compound  symmetry  system  functional  remark  result  experimental value
Li₂AuSn  F4̄3m  +2.4% biaxial strain parallel to (111)  r2SCAN  -  length of lattice vector a 6.562 Å; crystal density 7.754 g/cm3; ⟨dNN⟩ 2.766 Å; distance from gold to the closest atom in its first coordination shell 2.751 Å; first-shell Au bond distance (max.) 2.871 Å; out-of-plane strain normal to (111) -0.836 %  unstrained Li2AuSn (F-43m): a = 6.438 Å (diffraction)
B2 YZn  Pm3̄m  -  PBE  without LO-TO splitting  highest Γ-point phonon frequency 140 cm-1  -
RuCoCuAl  F4̄3m  -  MACE-MPA-0 (machine-learned potential)  -  incompressibility 178 GPa  -
Co4Cu3Al7  P3m1  -  MACE-MPA-0 (machine-learned potential)  without LO-TO splitting  highest Γ-point phonon frequency 334 cm-1  -